hexagonal rubidium hexafluorogermanate (P6$_{3}$mc), neutral vacancy on the Ge sublattice (V$_\text{Ge}$), 36 atoms/cell by DFT-r2SCAN (remark: doubtful: the cell, or its vacuum, may be too small for this result) -> average outward movement of the atoms coordinating the defect site 0.646 Å, maximum host-atom displacement 1.717 Å
NbCuIn$_{2}$ (P4/mmm), Ti on the Nb site (Ti$_\text{Nb}$), 1 of 8 replaced by DFT-HSE06 -> density of states within about 0.4 eV of the Fermi energy 0.226 states/eV per atom
tantalum diselenide, Te on the Se site (Te$_\text{Se}$) in a sheet, 1 of 24 replaced by DFT-PBEsol -> work function φ 5.38 eV
Sc5As4S (I4/m) by PET-OMat-S (machine-learned potential) -> formation energy per atom -1.49 eV/atom
Ag$_{2}$Te$_{3}$ (Immm), (001) slab, 9.9 Å thick by r2SCAN+SOC (remark: doubtful: it includes the strain energy of another functional's geometry) -> surface energy per unit area 0.15 J/m2
MoIrCo$_{2}$ (P4/mmm), neutral Co antisite on the Mo site (Co$_\text{Mo}$), 32-site supercell, all Δμ = 0 relative to the elemental phases by MACE-MPA-0 (machine-learned potential) -> formation energy E$_{f}$ 0.69 eV
CrAlF$_{6}$ (P$\bar{3}$1c) by PBEsol+DMFT -> maximum long-time d-shell magnetic moment in the paramagnetic phase 2.947 μB, max. d-shell μ$_{inst}$ 3.028 μB
In$_{2}$PSb (P$\bar{1}$) by GAM -> density of states within about 0.4 eV of the Fermi energy 0.309 states/eV per atom
Sc$_{2}$InN$_{3}$ (Cmcm), (001) slab, 6.8 Å thick by DFT-HSE06 -> calculated direct band gap 2.541 eV
Zr$_{5}$Te$_{4}$ (I4/m) by r2SCAN+rVV10 -> density of states within about 0.4 eV of the Fermi energy 0.622 states/eV per atom
Sr$_{3}$Al$_{11}$ (C2/m) by DFT-PBEsol -> density of states within about 0.4 eV of the Fermi energy 0.384 states/eV per atom
2H-tungsten ditelluride by PBE0 -> calculated widest band gap in the vicinity of the Fermi level 1.941 eV, calculated energy gap between occupied and unoccupied states 1.941 eV [experimental value: WTe2 (6-layer polytype, Pmn21): band gap 0.03 eV (film, doped, 2 layers, 10 K, ARPES)]
MgZnSeTe (R3m), neutral vacancy on the Te sublattice (V$_\text{Te}$), 28-site supercell, all Δμ = 0 relative to the elemental phases by PET-OMat-S (machine-learned potential) -> formation energy E$_{f}$ 2.47 eV
Sn$_{5}$O$_{6}$ (P2$_{1}$/c), Se on the O site (Se$_\text{O}$) (site 2 of 3), 1 of 24 replaced by DFT (LDA) (remark: doubtful: it includes the strain energy of another functional's geometry) -> substitution energy 3.65 eV
Ge$_{2}$Si (C2), (001) slab, 12.1 Å slab, dangling bonds saturated with H by DFT-r2SCAN -> IP 5.26 eV
CsLiCdO$_{2}$ (P$\bar{1}$), (010) slab, 16.9 Å thick by DFT-HSE06 -> IP 4.32 eV
RhNaK₂F₆ (No. 225) by DFT-HSE06 -> calculated direct band gap 4.574 eV
YNi$_{4}$As$_{2}$ (P4$_{2}$/mnm), neutral Ni antisite on the As site (Ni$_\text{As}$), 28-site supercell, all Δμ = 0 relative to the elemental phases by DFT-r2SCAN -> formation energy E$_{f}$ 2.15 eV
SrCa$_{3}$Pt$_{2}$Cu$_{2}$Al$_{8}$ (Cm) by DFT-PBEsol -> density of states within about 0.4 eV of the Fermi energy 0.406 states/eV per atom, Sr$_{2}$PtCuAl$_{4}$–Ca$_{2}$PtCuAl$_{4}$ mixing energy (Amm2 endmembers as reference) 6.226 meV atom⁻¹
SnSi3C (R3m), (11-20) surface, 5.5 Å film by DFT-r2SCAN -> density of states within about 0.2 eV of the Fermi energy 0.233 states/eV per atom
ZnO (I4cm), (110) surface, 4.5 Å film by DFT-HSE06 -> average nearest-neighbor distance 1.897 Å, film thickness t from the outermost nuclear positions 2.830 Å, smallest interatomic separation 1.847 Å
La$_{6}$Ni$_{4}$N$_{6}$Sb$_{3}$P (Amm2) by DFT-HSE06 -> density of states within about 0.4 eV of the Fermi energy 0.220 states/eV per atom, La$_{3}$Ni$_{2}$N$_{3}$P$_{2}$–La$_{3}$Ni$_{2}$N$_{3}$Sb$_{2}$ mixing energy (I4/mmm endmembers as reference) 3.007 meV atom⁻¹
LiSnBr3 (P21/m), (010) surface, 6.5 Å film by DFT-HSE06 -> calculated direct band gap 3.131 eV
Pd$_{3}$In (Pm$\bar{3}$m) by v2-sregTM -> density of states within about 0.2 eV of the Fermi energy 0.796 states/eV per atom, average Fermi velocity 3.540 10⁵ m/s